DFT results

1. NaBiO2 (space group #194): PET-OMat-S+D3(BJ) (machine-learned potential) volume 19.0 Å³ per atom [expt.: NaBiO2 (C2/c): volume = 15.60 Å³/atom (diffraction)]
2. PbFe2SnO6 (space group R3), -0.8% uniaxial strain along [0001]: DFT-PBEsol calculated band gap 0.35 eV
3. Mo6SnS8 (space group #148): DFT-PBEsol lattice constant a 9.064 Å, lattice constant c 11.34 Å, density 5.870 g/cm³, mean distance to the nearest neighbour 2.417 Å, shortest distance from Mo to its first shell of neighbours 2.377 Å, longest distance from Mo to its first shell of neighbours 2.750 Å [expt.: a = 9.19, c = 11.34 Å (rhombohedral, hexagonal axes)]
4. YSc2InN4 (space group #119): DFT (LDA) (remark: doubtful) hole mass (harmonic mean over directions) 0.330 m_e